GGA-PBEsol run on Sr2RhPt3Si4 (No. 115), neutral v_Pt defect (4-fold site), supercell size: 30 atoms finished: density of states within about 0.4 eV of the Fermi level = 0.479 states/eV per atom
GGA-PBEsol run on Ni5PdGe3 (Amm2) finished: density of states within about 0.4 eV of the Fermi level = 0.473 states/eV per atom, energy of mixing from Pd2Ge and Ni2Ge in the P-62m structure = 39.61 meV/atom
GGA-PBEsol run on Ba5Au2Ga (No. 140), neutral Au_Ga defect, supercell size: 32 atoms finished: density of states within about 0.4 eV of the Fermi level = 0.988 states/eV per atom
HSE06 hybrid DFT run on USbS (No. 129), Ti_U defect, 1 of 8 replaced finished: net spin moment of the cell = 20.51 μB, largest spin moment on one atom = 2.439 μB
r2SCAN meta-GGA run on Pt6AgIn (P4/mmm), Ni substituting for Ag, 1 in 4 finished: substitution energy = -0.1 eV
r2SCAN meta-GGA run on WPd5Cu4 (No. 123) finished: lattice constant a = 2.802 Å, lattice constant c = 17.32 Å
r2SCAN meta-GGA run on CrMnAs (No. 129), Fe_Mn defect, 1 of 8 replaced finished: density of states within about 0.4 eV of the Fermi level = 0.633 states/eV per atom, spin polarisation near the Fermi level = -2.90 %, net spin moment of the cell = 0.594 μB, largest spin moment on one atom = 3.546 μB
HSE06 hybrid DFT run on SnPbO3 (No. 148) finished: theoretical band gap = 4.1 eV [experiment: SnPbO3 (Fd-3m): band gap = 2.8 eV (powder, UV-vis diffuse reflectance)]
HSE06 hybrid DFT run on Co3Zn2Ge2 (No. 166), (0001) surface plane, 12.9 Å thick layer finished: work function = 3.9 eV
GGA-PBEsol run on KLaTa2O6 (No. 225), Ca_K defect, 1 of 4 replaced finished: density of states within about 0.4 eV of the Fermi level = 0.308 states/eV per atom
r2SCAN meta-GGA run on NaBa4CuC2O10 (No. 121), neutral v_Ba defect, supercell size: 36 atoms finished: net spin moment of the cell = 2 μB, largest spin moment on one atom = 0.496 μB
PET-OMat-S (machine-learned potential) run on HfZrCo2Zn2 (No. 6) finished: energy of mixing from ZrCoZn and HfCoZn in the Cmcm structure = 1.195 meV/atom
r²SCAN+SOC run on Y2AuAg3 (P4mm), Sr substituting for Y (next to 6 Ag and 4 Au), 1 in 8 (remark: doubtful: it includes the strain energy of another functional's geometry) finished: substitution energy = 1.0 eV
optB88-vdW run on AlB2-type tantalum diboride (No. 191), Nb_Ta defect, 1 of 8 replaced (remark: doubtful: it includes the strain energy of another functional's geometry) finished: substitution energy = -0.2 eV
r2SCAN meta-GGA run on Ga8PAs5Sb2 (No. 25), Ge_As defect (site 2 of 3), 1 of 10 replaced finished: lattice constant a = 4.055 Å, lattice constant b = 8.137 Å, lattice constant c = 11.59 Å, mean distance from the doped site to its 4 nearest neighbours = 2.425 Å, change in volume per atom = -0.072 %
r²SCAN+SOC run on Ba2AgO3 (No. 71), Sb_Ag defect, 1 of 5 replaced (remark: doubtful: it includes the strain energy of another functional's geometry) finished: substitution energy = -1.8 eV